ZrWTe8 (space group P422), (001) in-plane biaxial strain of +3.6% by DFT (PBEsol) -> lattice constant a 6.695 Å, cell parameter along the c axis 6.762 Å, mass per unit volume 7.101 g/cm3, ⟨dNN⟩ 2.847 Å, shortest W nearest-neighbour distance 2.836 Å, first-shell W bond distance (max.) 2.836 Å
TlVP2Br2 (space group P-6m2), at the lattice parameters of InVP2Br2 by PBE+D3(BJ) -> ⟨dNN⟩ 2.667 Å, average nearest-neighbor distance at the 6-coordinate Tl site 3.028 Å
ordered ZrSSe0.5Te0.5, sheet, under an in-plane biaxial strain of +3% by DFT (PBE) -> E(ε) − E(0) 15.66 meV/atom, average in-plane stress σ2D (+ tensile, − compressive) 1.994 N/m
In2Al4NSb5 (space group P3m1) by DFT (PBEsol) -> volume per atom 27.6 Å³/atom
BaCu (space group P6_3/mmc) by DFT (PBE) -> ΔEf -0.08 eV per atom
PdAuSn8 (space group C222), -0.8% [010] uniaxial strain by DFT (PBEsol) -> stress along the uniaxial loading direction (positive for tension) -0.440 GPa
ordered InGa0.5Al0.5O3 (space group P-6m2), +1.5% [11-20] uniaxial strain by DFT-LDA -> ⟨ε⊥⟩ -0.513 %
GeSi3 (space group C2/m), at 2 GPa by HSEsol -> theoretical electronic band gap 1.00 eV
AgScTe2 (space group P4/mmm), pressurized to 1 GPa by optB86b-vdW -> electronic DOS in a window of about ±0.2 eV centered on the Fermi energy 0.420 states/eV per atom, average Fermi velocity 4.722 10⁵ m/s
ordered Ba0.5Sr0.5ZrO3 (space group Amm2), +1% biaxial strain parallel to (001), zero out-of-plane strain by rigid-ion Morse (force field) (remark: doubtful) -> E(ε) − E(0) 3.749 meV/atom, half-trace of the in-plane stress tensor (compression negative) 4.012 GPa
Er5Co3B (space group P63/mcm) by DFT (PBE) -> ΔEf -0.03 eV per atom
KAg2BN2 (space group I4/mmm) by r2SCAN meta-GGA -> volume per atom 15.1 Å³/atom
GaAl5N6 (space group R3) by SevenNet-l3i5 (machine-learned potential) -> Hill shear modulus 111.2 GPa, Hill Young's modulus EH 279.6 GPa, elastic modulus C11 352.0 GPa, elastic modulus C12 132.4 GPa, elastic modulus C13 100.3 GPa, elastic modulus C33 355.6 GPa
Fe2GaAs (space group P2_1), (001) in-plane biaxial strain of +1% by optB88-vdW -> electronic DOS in a window of about ±0.2 eV centered on the Fermi energy 1.049 states/eV per atom
Mn3NiCu2Al6 (space group P2/m), pressurized to 6 GPa by DFT (PBE) -> first-shell Cu bond distance (max.) 2.794 Å, relative volume change -4.177 %
TaNb2N3 (space group P-3m1) by DFT (PBE) (remark: doubtful: it includes the strain energy of another functional's geometry) -> ΔEf -0.98 eV per atom
AgBiSeTe (space group R3m), (11-20) in-plane biaxial strain of -1.2% by revPBE+D3(BJ) -> hole effective mass mh* harmonically averaged over directions 0.252 m_0, E(ε) − E(0) 0.387 meV/atom, half-trace of the in-plane stress tensor (compression negative) -0.166 GPa
MnFe3Pt2Pd2 (space group Pmmm) by PET-OMat-S (machine-learned potential) -> Hill shear modulus 53.55 GPa, Hill Young's modulus EH 139.8 GPa, Poisson's ratio from the Hill-averaged bulk and shear moduli 0.305, longitudinal acoustic velocity (polycrystalline average) 3.961 km s⁻¹, polycrystalline transverse sound velocity 2.097 km s⁻¹, Debye temperature from elastic wave velocities 289.1 K
YAl3O6 (space group C2/m), (001) in-plane biaxial strain of +1.5% by HSE06@PBE -> theoretical minimum direct band gap 5.946 eV
LiNbO3 (space group C2/m) by WC -> theoretical electronic band gap 3.62 eV [measured: LiNbO3 (ferroelectric, congruent, R3c): optical gap 3.94 eV (UV-VIS absorption)]
RhCu (space group Pm-3m) by DFT (PBEsol) (remark: doubtful: differences from other cells or methods may come from unequal k-meshes, smearings or other settings) -> electronic DOS in a window of about ±0.2 eV centered on the Fermi energy 1.844 states/eV per atom, average Fermi velocity 2.666 10⁵ m/s, electron spin polarization in an energy window around EF -10.19 %, highest spin moment of any atom 0.389 μB
SnSiO4 (space group P-421m) by r2SCAN meta-GGA -> volume per atom 9.8 Å³/atom
NaLaZn2Cd2P4 (space group Pm) by DFT (PBEsol) -> shortest Cd nearest-neighbour distance 2.527 Å, first-shell Cd bond distance (max.) 2.619 Å
SnPtS4 (space group C2/m), (100) in-plane biaxial strain of -2% by PBE+D3(BJ) -> electron effective mass 0.42 m_0
BaSrZrPbO6 (space group Pmmm) by SevenNet-0 (machine-learned potential) -> volume per atom 15.6 Å³/atom
Ba2TiMnSb4 (space group I-4m2), +2.25% shear strain between [110] and [001] by DFT (PBEsol) (remark: doubtful) -> electronic DOS in a window of about ±0.2 eV centered on the Fermi energy 0.522 states/eV per atom, electron spin polarization in an energy window around EF -77.87 %, highest spin moment of any atom 3.566 μB, E(ε) − E(0) 1.323 meV/atom, σ_shear 0.650 GPa
Na2LiS3 (space group Amm2), +2% biaxial strain in the (001) plane, other dimensions held by HSE06 hybrid DFT -> theoretical minimum direct band gap 2.749 eV
ScTaH2 (space group Pmmm), (001) in-plane biaxial strain of +0.75% by DFT (PBEsol) -> volume per atom 11.3 Å³/atom
alpha-LaB3O6 by DFT (PBEsol) -> volume per atom 10.4 Å³/atom [measured: volume 10.53 Å³/atom (diffraction)]
ordered HfGe0.5Si0.5O4 (space group Cmmm) by PBE0@PBE -> theoretical electronic band gap 4.21 eV
ordered In0.75Al0.25Sb0.5As0.5 (space group C2) by PET-OMAD-S (machine-learned potential) -> ΔEf -0.16 eV per atom
ordered TiTe0.25S0.75 (space group P-6m2), +4.5% shear, axes [1-100] and [11-20] by r2SCAN meta-GGA -> ⟨dNN⟩ 2.509 Å, shortest Ti nearest-neighbour distance 2.462 Å, first-shell Ti bond distance (max.) 2.783 Å